Simulation summary

Q: What does GGA-PBEsol give for Nb<sub>2</sub>Ni<sub>3</sub>Co (space group R-3m)?
A: The volume is 12.5 Å³ per atom.

In the lab, unstrained WIr (Pmma) shows a volume of 14.78 Å³/atom (diffraction).
Q: What does HSE give for B19 WIr (space group Pmma) (-1.5% biaxial strain in the (100) plane)?
A: The volume is 14.4 Å³ per atom.

Q: What does WC give for InAlSe<sub>2</sub> (space group C2/c)?
A: The volume is 25.2 Å³ per atom.

When GeSe (Pnma) is measured, the volume is 22.57 Å³/atom (diffraction).
Task: estimate the SCAN result for rock-salt GeSe (space group Fm-3m).
Answer: volume 22.0 Å³ per atom

Task: estimate the r²SCAN result for Al<sub>4</sub>P<sub>3</sub>Sb (space group I-42m).
Answer: volume 22.5 Å³ per atom

Task: estimate the r²SCAN result for Rb<sub>2</sub>BaThSe<sub>4</sub> (space group P2/m).
Answer: volume 35.9 Å³ per atom

Task: estimate the SG4 result for Mo<sub>3</sub>Co<sub>3</sub>Al<sub>2</sub> (space group R32).
Answer: volume 13.1 Å³ per atom

Q: What does GGA-PBEsol give for HfTaGe (space group Fmmm)?
A: The volume is 17.5 Å³ per atom.

Experiment gives unstrained LaCuO3 (R-3c) a volume of 11.54 Å³/atom (diffraction).
Task: estimate the GGA-PBEsol result for LaCuO3 (space group R-3c) (-1.2% uniaxial strain along [0001]).
Answer: volume 11.2 Å³ per atom

Q: What does r²SCAN give for Cs3TlF4 (space group R3m) (+1% biaxial strain in the (0001) plane)?
A: The volume is 26.6 Å³ per atom.

Q: What does r²SCAN give for MgHg2Zn5Se8 (space group P3m1)?
A: The volume is 24.8 Å³ per atom.

Q: What does rVV10 give for Ga8TeSe7 (space group P3m1) (-0.75% uniaxial strain along [11-20])?
A: The volume is 26.3 Å³ per atom.

Q: What does PET-OMat-S (machine-learned potential) give for MgZn<sub>2</sub>Se<sub>2</sub>Te (space group P3m1)?
A: The volume is 26.9 Å³ per atom.

Task: estimate the GGA-PBEsol result for In<sub>4</sub>N<sub>2</sub>AsSb (space group Pmm2).
Answer: volume 22.3 Å³ per atom

Measurements on HfGeO4 (I41/a) find a volume of 10.34 Å³/atom (diffraction).
Q: What does PET-OMAD-S (machine-learned potential) give for HfGeO4 (space group Pmmm)?
A: The volume is 11.0 Å³ per atom.

Q: What does r²SCAN give for KH<sub>3</sub>N<sub>3</sub>C<sub>3</sub>O<sub>3</sub>Cl (space group R3m)?
A: The volume is 16.0 Å³ per atom.

Q: What does LDA give for Ba<sub>2</sub>AgCu (space group P4/mmm)?
A: The volume is 28.9 Å³ per atom.

Q: What does r²SCAN+SOC give for CaNiAsN (space group P4/nmm)?
A: The volume is 14.8 Å³ per atom.

Task: estimate the GGA-PBEsol result for Cu<sub>2</sub>HgSiSe<sub>4</sub> (space group I-42m).
Answer: volume 22.0 Å³ per atom

Q: What does PET-OMAD-S+D3(BJ) (machine-learned potential) give for Se<sub>5</sub>S<sub>3</sub> (space group P1)?
A: The volume is 23.2 Å³ per atom.

Q: What does r²SCAN give for stannite Cu<sub>2</sub>CdSiTe<sub>4</sub>?
A: The volume is 28.0 Å³ per atom.

Task: estimate the rVV10 result for Pb<sub>4</sub>S<sub>3</sub>SeTe<sub>4</sub> (space group P3m1).
Answer: volume 30.6 Å³ per atom

Measurements on WNi4 (I4/m) find a volume of 11.67 Å³/atom (diffraction).
Task: estimate the r²SCAN+rVV10 result for D1a WNi<sub>4</sub>.
Answer: volume 11.3 Å³ per atom

Q: What does r²SCAN+rVV10 give for Mg3Zn2HgS6 (space group P3m1)?
A: The volume is 21.9 Å³ per atom.

Task: estimate the SevenNet-0 (machine-learned potential) result for Zr<sub>3</sub>C (space group Immm).
Answer: volume 19.6 Å³ per atom

Task: estimate the TM result for LaAlIn2O6 (space group R-3).
Answer: volume 13.9 Å³ per atom

Q: What does MACE-MPA-0 (machine-learned potential) give for Mg<sub>2</sub>ZnCdO<sub>4</sub> (space group I-4)?
A: The volume is 13.3 Å³ per atom.

Q: What does r²SCAN give for VCrIr<sub>3</sub>Mn<sub>3</sub> (space group P-6m2) (remark: doubtful: a missing or small moment may come from starting with too little spin, or none)?
A: The volume is 12.4 Å³ per atom.

Task: estimate the PET-OMat-S (machine-learned potential) result for HfTiGe<sub>4</sub> (space group Amm2) (+1.2% equibiaxial strain in (001)).
Answer: volume 17.5 Å³ per atom

Q: What does GGA-PBEsol give for half-Heusler ZrPtSn?
A: The volume is 21.1 Å³ per atom.

Task: estimate the CHGNet 0.3.0 (machine-learned potential) result for InAl<sub>3</sub>N<sub>4</sub> (space group Pm).
Answer: volume 11.9 Å³ per atom

Q: What does r²SCAN-L give for Sr2CuAgP2 (space group P-6m2)?
A: The volume is 22.2 Å³ per atom.